Task: estimate the LDA result for Sr2LaNbO6 (P4/mmm).
Answer: mass per unit volume 5.419 g/cm³, average nearest-neighbor distance 2.223 angstrom, unit-cell edge length a 4.253 angstrom, cell length c 8.522 angstrom and mean bond length between the La site and its 6 nearest neighbours 2.210 angstrom

Task: estimate the PET-OMat-S+D3(BJ) (machine-learned potential) result for Rb2AgInCl6 double perovskite (under biaxial strain of -1.5% in the (001) plane).
Answer: strain energy per atom 2.330 meV atom⁻¹ and average of the two in-plane principal stresses (tension taken as positive) -0.931 GPa

Task: estimate the PBE result for NbReB4 (P-6m2, #187).
Answer: V/N 9.4 Å3/atom

Q: What does PBEsol give for SnGe2SiO8 (Immm, #71) (+4.5% [001] uniaxial strain, lateral dimensions fixed)?
A: The theoretical direct gap Eg,dir is 1.658 eV.

Q: What does PBE give for YAlO3 (R32)?
A: The electron band mass is 0.51 m0.

Experimentally, SrZrO3 (Pnma) has a volume of 13.79 Å³/atom (diffraction).
Q: What does LAK give for cubic SrZrO3 (Pm-3m, #221)?
A: The V/N is 14.6 Å3/atom.

Experiment gives LiTaO3 (R3c) a Young's modulus of 200 GPa (approximate value). Experiment gives LiTaO3 (trigonal, R3c) a shear modulus of 92.02 GPa (298 K, Hill average of measured adiabatic single-crystal elastic constants).
Task: estimate the SevenNet-l3i5 (machine-learned potential) result for LiTaO3 (P4/mbm, #127).
Answer: shear modulus (VRH average) 96.97 GPa, E_Hill 238.7 GPa and E − E(R3c) 86.20 meV atom⁻¹

Q: What does PBEsol give for Ru2Si (Pnma, #62)?
A: The V/N is 12.9 Å3/atom.

Q: What does MACE-MPA-0+D3(BJ) (machine-learned potential) give for Pb2ZrGeO6 (Pmm2, #25) (remark: without LO-TO splitting)?
A: The top zone-centre optical mode is 681 1/cm.

Task: estimate the PBE result for IrMoO4 (Cmmm, #65) (at 5 GPa) (remark: not the ground state).
Answer: distance from O to its farthest first-shell neighbor 2.019 angstrom and volumetric strain -1.904 %

Q: What does PBE give for Pd3Au (Pm-3m, #221) (constrained to the Ag3Au lattice) (remark: doubtful)?
A: The mean carrier speed at the Fermi energy is 2.251 10⁵ m/s.

Q: What does PBE give for HfWO5 (I4mm, #107) (remark: doubtful)?
A: The electron band mass is 0.45 m0.

Q: What does PET-OMAD-S (machine-learned potential) give for IrCu2Al6 (P2/m, #10)?
A: The frequency of the lowest Γ-point optical mode (negative values denote imaginary frequencies) is 75.51 1/cm.

Task: estimate the PBE result for LaIr3Si2 (P6/mmm, #191) ((0001) in-plane biaxial strain of -3%, no out-of-plane cell relaxation).
Answer: average nearest-neighbor distance 2.555 angstrom, shortest bond length from La to its first coordination sphere 3.168 angstrom and distance from La to its farthest first-shell neighbor 3.690 angstrom

Task: estimate the MACE-MPA-0 (machine-learned potential) result for Zn2Ga3AlO8 (R-3m).
Answer: frequency of the lowest Γ-point optical mode (negative values denote imaginary frequencies) 119.7 1/cm

In the lab, ScN (Fm-3m) shows a volume of 11.46 Å³/atom (diffraction).
Q: What does MACE-MPA-0 (machine-learned potential) give for zinc-blende ScN (F-43m, #216)?
A: The V/N is 14.7 Å3/atom.

Task: estimate the PBEsol result for a sheet of SnSSe (remark: doubtful).
Answer: conduction band minimum below the vacuum level 5.10 eV

Task: estimate the PBE result for cubic Laves phase ZrNi2.
Answer: enthalpy of formation -0.43 eV per atom

Q: What does PBE give for Ga2Al2Sb3P (P3m1) (-1.5% biaxial strain in the (0001) plane) (remark: doubtful: it includes the strain energy of another functional's geometry)?
A: The strain energy per atom is 12.86 meV atom⁻¹.

Task: estimate the MACE-MPA-0 (machine-learned potential) result for AgIn (P3m1, #156) (under biaxial strain of +1.6% in the (0001) plane).
Answer: V/N 21.9 Å3/atom

Task: estimate the HSE06@PBE result for a sheet of InS (+0.5% in-plane biaxial strain).
Answer: ionization energy 6.17 eV

Task: estimate the PBEsol result for Ga6P3As2Sb (Cm, #8) (under biaxial strain of +2% in the (010) plane).
Answer: unit-cell edge length a 13.46 angstrom, lattice parameter b 3.937 angstrom, cell length c 11.47 angstrom, mass per unit volume 4.730 g/cm³, average nearest-neighbor distance 2.419 angstrom and shortest bond length from P to its first coordination sphere 2.372 angstrom

Q: What does PBE give for NaYbS2 (R-3m, #166) (constrained to the NaYbSe2 lattice)?
A: The low-frequency dielectric constant is 20.8.

Task: estimate the PBE result for MnBi2Se2Te2 (R3m, #160) (under biaxial strain of -1% in the (0001) plane).
Answer: magnetic moment 0.71 Bohr magnetons per atom

Task: estimate the PET-OMat-S (machine-learned potential) result for cubic Li3Bi (Fm-3m, #225).
Answer: V/N 19.0 Å3/atom

Q: What does PBE give for Bi2InGaO6 (P-6m2)?
A: The C13 is 114.8 GPa, the C33 is 179.3 GPa and the C44 is 66.00 GPa.

Task: estimate the PBE result for ordered Si0.5Ge0.5 (Pmma, #51) (+3.6% [001] uniaxial strain, lateral dimensions fixed).
Answer: frequency of the lowest Γ-point optical mode (negative values denote imaginary frequencies) 102.2 1/cm

Experimentally, unstrained C (graphite, P63/mmc) has a size of the birefringence of 0.5 (single crystal).
Q: What does PBE give for C (Fd-3m, #227) ((001) in-plane biaxial strain of -1.5%, no out-of-plane cell relaxation) (remark: doubtful)?
A: The birefringence Δn (ne − no) is 0.035.

Q: What does PBEsol give for spinel ZnNi2O4?
A: The electronic density of states near the Fermi level (within about 0.4 eV) is 0.537 states/eV per atom and the largest local spin magnetic moment μ_spin is 0.784 Bohr magnetons.

Q: What does LDA give for a sheet of GaSe (remark: without LO-TO splitting)?
A: The top zone-centre optical mode is 313 1/cm.

Task: estimate the PET-OMAD-S (machine-learned potential) result for W2MoSi6 (C222, #21) (under biaxial strain of -1% in the (010) plane) (remark: without LO-TO splitting).
Answer: top zone-centre optical mode 426 1/cm

Task: estimate the PBE+U result for Cs2Co2As2O7 (Cm, #8).
Answer: magnetic moment 0.00 Bohr magnetons per atom